Computed values

According to r2SCAN meta-GGA, MgY2Pd3 (P4/mmm) has a volume per atom of 19.6 Å³/atom.
At the DFT (PBEsol) level, Cu2HgSnS4 (I-4) shows a volume per atom of 21.0 Å³/atom.
According to HSE06 hybrid DFT, Ir7Co (Fm-3m) has a volume per atom of 13.9 Å³/atom.
According to vdW-DF2, AgSb2Br12 (P-1) has a volume per atom of 34.1 Å³/atom.
At the SevenNet-l3i5 (machine-learned potential) level, AlB2-type CrB2 ([0001] axis strained uniaxially by +0.5%) shows a volume per atom of 7.7 Å³/atom. As measured, unstrained CrB2 (P6/mmm) has a volume of 7.82 Å³/atom (diffraction).
At the r2SCAN meta-GGA level, Ru6Cu2IrCo6 (Cm) (+0.8% uniaxial strain along [001]) (remark: not the ground state) shows a volume per atom of 12.7 Å³/atom.
At the r2SCAN meta-GGA level, SrCaTi4O10 (P1) (-2% (100) biaxial strain) shows a volume per atom of 12.7 Å³/atom.
At the HSE06 hybrid DFT level, SrPtSn2Ge (I4mm) shows a volume per atom of 24.1 Å³/atom.
At the HSE06 hybrid DFT level, K2ZrTaO6 (Fm-3m) (+0.75% (001) biaxial strain) shows a volume per atom of 13.8 Å³/atom.
At the DFT (PBEsol) level, Cd4MnS4Se (I-4) (collinear AFM, moments changing sign from one (110) plane to the next) shows a volume per atom of 24.3 Å³/atom.
According to DFT (PBEsol), InAl5P2As4 (P3m1) has a volume per atom of 22.9 Å³/atom.
According to PET-OMat-S (machine-learned potential), Sr2Sb2O7 (C2/m) has a volume per atom of 18.6 Å³/atom.
At the r2SCAN meta-GGA level, Mg5Ag6Ga (Immm) shows a volume per atom of 17.7 Å³/atom.
At the r2SCAN meta-GGA level, YF3 (P63/mmc) shows a volume per atom of 11.5 Å³/atom. In experiments on YF3 (Pnma), the volume is 11.96 Å³/atom (diffraction).
According to r2SCAN+rVV10, NiSe2 (Pa-3) has a volume per atom of 17.0 Å³/atom. Experimentally, it has a volume of 17.67 Å³/atom (diffraction).
According to HSE06+D3, C18H16N2O4 (P-1) (-3% (100) biaxial strain) has a volume per atom of 9.3 Å³/atom. In the lab, unstrained C18H16N2O4 (P-1) shows a volume of 9.92 Å³/atom (293 K, diffraction).
According to SevenNet-l3i5 (machine-learned potential), La4N2O3 (C2/m) has a volume per atom of 19.2 Å³/atom.
At the MACE-MPA-0 (machine-learned potential) level, YMnRuGe2 (I-4m2) shows a volume per atom of 17.5 Å³/atom.
At the MACE-MPA-0+D3(BJ) (machine-learned potential) level, Na3VTe4 (R3m) (at 4.5 GPa) shows a volume per atom of 24.7 Å³/atom.
According to MACE-MPA-0 (machine-learned potential), Nb8Ni (I4/mmm) has a volume per atom of 17.4 Å³/atom.
According to SCAN+rVV10, Hf2GaC (R3m) (pressure: 4 GPa) has a volume per atom of 15.4 Å³/atom.
At the LAK level, Sc2VPO8 (I-4m2) (pressure: 3 GPa) shows a volume per atom of 11.2 Å³/atom.
At the rVV10 level, W6SeS3 (Amm2) shows a volume per atom of 17.6 Å³/atom.
At the PET-OMat-S (machine-learned potential) level, V3RhPt4 (Amm2) (pressure: 4 GPa) shows a volume per atom of 14.2 Å³/atom.
According to PET-OMat-S (machine-learned potential), Zr4C3P (R-3m) has a volume per atom of 14.4 Å³/atom.
At the DFT (PBEsol) level, V6RuCo (Pm-3) ([001] axis strained uniaxially by +1%) shows a volume per atom of 12.7 Å³/atom.
At the WC level, BaLaFeTaO6 (I-4) shows a volume per atom of 13.0 Å³/atom.
At the DFT (PBEsol) level, NiWO4 (P2/c) shows a volume per atom of 10.4 Å³/atom. As measured, it has a volume of 10.65 Å³/atom (diffraction).
At the HSE06+D3 level, C2F6Se (P21/m) (at 4.5 GPa) (remark: doubtful: two programs disagree under rev-vdW-DF2) shows a volume per atom of 11.9 Å³/atom.
According to DFT (PBEsol), LaYO3 (R-3) (-0.75% biaxial strain in the (11-20) plane) has a volume per atom of 15.5 Å³/atom.
At the DFT (PBEsol) level, In5Al3N4Sb4 (R3m) shows a volume per atom of 20.4 Å³/atom.
According to DFT (PBEsol), face-centered cubic Rh (+1% (110) biaxial strain) has a volume per atom of 13.7 Å³/atom. In experiments on unstrained Rh (Fm-3m), the volume is 13.75 Å³/atom (diffraction).